Computed values

* Cs3Au2Br (Immm), at 3 GPa: r2SCANh computed direct gap Eg,dir 2.632 eV
* tetragonal Cs₂SeI₄ (I4/mmm), biaxially strained by -3% in the (001) plane: DFT-HSE06 computed direct gap Eg,dir 2.355 eV
* monoclinic LaBaCl₅ (C2/c): DD-r2SCANH+SOC computed direct gap Eg,dir 7.069 eV
* In3P2As (Imm2): DFT-HSE06 computed direct gap Eg,dir 1.015 eV
* orthorhombic Ge₂N₂O (Cmc2₁), biaxially strained by +1.6% in the (001) plane: DD-RSH-CAM computed direct gap Eg,dir 5.613 eV
* Cu4Zr2Se3S3 (Cm): DFT-HSE06 computed direct gap Eg,dir 1.453 eV
* hexagonal SiSn (P6₃mc): r2SCANh computed direct gap Eg,dir 1.126 eV
* CsRb2InBr4 (P2/m), +1.2% uniaxial strain along [010]: DD-r2SCANH computed direct gap Eg,dir 5.511 eV
* orthorhombic Zn₃CdSe₃Te (Pmm2), uniaxial [010] strain of +2.4%: LDA+U computed direct gap Eg,dir 0.684 eV
* zinc-blende ZnSe (F-43m): DSH computed direct gap Eg,dir 2.841 eV [experiment: band gap 2.82 eV]
* orthorhombic SnSSe (I2₁2₁2₁), at the lattice parameters of GeSSe: DFT-HSE06 computed direct gap Eg,dir 2.501 eV
* ZnGa2STe2Se (P1): r2SCAN0 computed direct gap Eg,dir 2.723 eV
* ZnS (P3m1): r2SCAN+rVV10 computed direct gap Eg,dir 2.717 eV [experiment: ZnS (zincblende, F-43m): band gap 3.8 eV (direct)]
* orthorhombic Al₄CO₄ (Cmc2₁), uniaxial [010] strain of +2%: DFT-HSE06 computed direct gap Eg,dir 5.326 eV
* monoclinic Zn₃Hg₃Se₄Te₂ (Cm), under 1 GPa: DFT-HSE06 computed direct gap Eg,dir 0.822 eV
* monoclinic Ti₂LaKO₆ (C2/m): LMBJ computed direct gap Eg,dir 4.797 eV
* rocksalt ZnO, uniaxial [111] strain of -1.5%: vdW-DF-cx computed direct gap Eg,dir 2.244 eV [experiment: unstrained ZnO (wurtzite, P63mc): band gap 3.37 eV (bulk)]
* YInSe2 (R3m): DFT-HSE06 computed direct gap Eg,dir 2.337 eV
* orthorhombic Ge₃SnO₈ (Pmmm): GLLB-SC computed direct gap Eg,dir 3.022 eV
* tetragonal Al₄PAs₃ (P-4m2): r2SCAN+D3(BJ) computed direct gap Eg,dir 1.798 eV
* BTaO4 (F-43m): HSEsol computed direct gap Eg,dir 6.478 eV, shear modulus (VRH average) 40.28 GPa, Hill-averaged Young's modulus 110.9 GPa, isotropic Poisson ratio (VRH) 0.376, polycrystalline longitudinal sound velocity 7.173 km s⁻¹, shear sound speed (polycrystalline) 3.196 km s⁻¹
* rhombohedral Mg₂SeTe (R-3m): DD-RSH-CAM computed direct gap Eg,dir 2.113 eV
* SrBi2O4 (R-3m), +4.5% uniaxial strain along [11-20]: evGW0@r2SCAN computed direct gap Eg,dir 3.584 eV
* tetragonal K₂RbOCl (P4/mbm): DFT-PBEsol computed direct gap Eg,dir 0.946 eV